When MgPt2Ni in Cmmm (+6.75% shear strain between [010] and [100]) is calculated with DFT-r2SCAN, the density of states N(E) averaged over approximately EF ± 0.2 eV is 0.619 states/eV per atom, the average Fermi velocity is 4.553 10⁵ m/s, the electron spin polarization in an energy window around EF is -46.11 %, the largest local spin magnetic moment μ_spin is 0.889 Bohr magnetons, the elastic strain energy is 21.88 meV per atom and the tangential stress is 7.263 GPa.
We ran DFT-r2SCAN on B2 FeSi (at 9 GPa) and found that its calculated electronic band gap is 0.00 eV. When FeSi (cubic B20, P213) at ambient pressure is measured, the band gap is 0.07 eV (single crystal, infrared reflectivity).